Simulation summary

DFT-PBEsol predicts that VNb4 [C2/m] has a volume of 16.7 Å^3/atom. DFT-PBEsol predicts that Mg3CuAg2 [P4/mmm] (remark: without LO-TO splitting) has an ω_max(Γ) of 269 cm⁻¹. r2SCAN+D3(BJ)-ATM+SOC gives WPtAg [P4/nmm] a volume of 15.9 Å^3/atom. SevenNet-0 (machine-learned potential) gives MoCu5 [Cmmm] (on the lattice of MoNi5) (remark: without LO-TO splitting) an ω_max(Γ) of 275 cm⁻¹. EAM (force field) predicts that PtAu2 [P-3m1] has a softest optical mode frequency at q = 0 (negative if unstable) of 39.14 cm⁻¹. DFT-HSE06 predicts that ZnIn2Se4 (zinc indium selenide) [P-42m] (biaxially strained by -1% in the (001) plane) has a volume of 27.4 Å^3/atom. Experiment gives unstrained ZnIn2Se4 (I-4) a volume of 26.60 Å³/atom (diffraction). PET-OMAD-S (machine-learned potential) gives TiHf2B6 [P6/mmm] a formation enthalpy of -1.06 eV per atom. DFT-PBEsol gives Mg3BN3 (magnesium boronitride) [P4/mmm] (at 10 GPa) a bulk modulus B of 157 GPa. SevenNet-l3i5+D3(BJ) (machine-learned potential) gives KSnFI2 [P21/m] (+3% biaxial strain in the (001) plane, other dimensions held) (remark: doubtful: it relaxed to a cell whose proportions differ from the given one's by over 8%; without LO-TO splitting) an ω_max(Γ) of 329 cm⁻¹. DFT-r2SCAN predicts that CsKAuSb [P21/m] has an electron effective mass m* of 0.43 m₀. DFT-PBEsol gives ZnGa2SeS3 [Cm] a bulk modulus B of 49 GPa. HSEsol predicts that MgPb3S2Se2 [R3m] has a volume of 24.9 Å^3/atom. DFT-HSE06 predicts that ZnGaAsS [R3m] has a computed VBM–CBM gap of 1.95 eV. DFT-r2SCAN predicts that La2MnO4 [I4/mmm] (remark: not the ground state) has a volume of 14.8 Å^3/atom. DFT-PBEsol predicts that Pt2In2B [Immm] has an average DOS within approximately ±0.2 eV of the Fermi level of 0.334 states/eV per atom. SevenNet-0 (machine-learned potential) gives Zr2O [P-31m] a volume of 16.5 Å^3/atom.